First-principles data

ordered Cd0.5Hg0.5Te (P3m1, trigonal), (11-20) surface, 9.2 Å film
functional: hybrid DFT (HSE06)
computed band gap Eg: 1.85 eV

MgZn5O6 (C2/m, monoclinic)
functional: DFT (PBEsol)
average volume per atom: 9.6 Å3/atom

Ba2AgAuSb2 (P-6m2, hexagonal), point defect Sn(Sb) (next to 3 Ag), 1 in 8
functional: DFT (r2SCAN)
near-Fermi-level density of states (DOS, window half-width ≈ 0.4 eV): 0.236 states/eV per atom

ordered Mg0.75Hg0.25S (P-43m, cubic)
functional: DFT (PBEsol)
computed largest Eg near the Fermi energy: 1.921 eV
computed energy gap between occupied and unoccupied states: 1.921 eV

PdNiGe (P-62m, hexagonal), (10-10) surface, 5.4 Å film
functional: HSE12s
remark: doubtful: it includes the strain energy of another functional's geometry
surface energy γ: 1.60 J/m2

Pd2AgB (R3m), neutral N interstitial, 28-atom cell
functional: DFT (r2SCAN)
maximum change in position of a host atom: 1.341 angstrom

Pd6CuAl2 (Fmmm, orthorhombic), (100) surface, 6.0 Å film
functional: hybrid DFT (HSE06)
remark: doubtful: it includes the strain energy of another functional's geometry
surface energy γ: 1.51 J/m2

Nb2W4Mo3 (P-3m1, trigonal), (10-10) surface, 7.8 Å film
functional: hybrid DFT (HSE06)
remark: doubtful: it includes the strain energy of another functional's geometry
surface energy γ: 3.53 J/m2

Y5ZrN6 (C2/m, monoclinic), point defect O(N) (site 1 of 2), 1 in 18
functional: r²SCAN+D3(BJ)
substitution energy: -2.53 eV

V3Mo5N8 (P2/m, monoclinic), neutral point defect Vac(V) (site 1 of 2), 32-atom cell
functional: HSEsol
net spin magnetic moment per cell: 0.123 Bohr magnetons
largest on-site spin moment: 1.672 Bohr magnetons

ordered BaGa1.5Al0.5 (Fmmm, orthorhombic)
functional: MS1
near-Fermi-level density of states (DOS, window half-width ≈ 0.4 eV): 0.586 states/eV per atom

Ag3Sn (P63/mmc), (0001) surface, 9.5 Å film
functional: DFT (LDA)
near-Fermi-level density of states (DOS, window half-width ≈ 0.2 eV): 0.303 states/eV per atom

Bi3Se4 (R-3m)
functional: r²SCAN+D3(BJ)
unit-cell edge length a: 4.321 angstrom
c-axis lattice parameter: 37.73 angstrom
lab value: a = 4.22, c = 40.4 Å (diffraction)

Mg2MnCl6, two-dimensional structure
functional: vdW-DF-cx
largest on-site spin moment: 4.504 Bohr magnetons

ZrSnS2Se2 (Pmn21, orthorhombic)
functional: r²SCAN+D3(BJ)
remark: doubtful: it includes the strain energy of another functional's geometry
formation energy from the elements: -1.06 eV/atom

MgSc4Ir2Cu (R-3m, rhombohedral), neutral point defect Cu(Ir), 32-atom cell
functional: r²SCAN+SOC
near-Fermi-level density of states (DOS, window half-width ≈ 0.4 eV): 0.610 states/eV per atom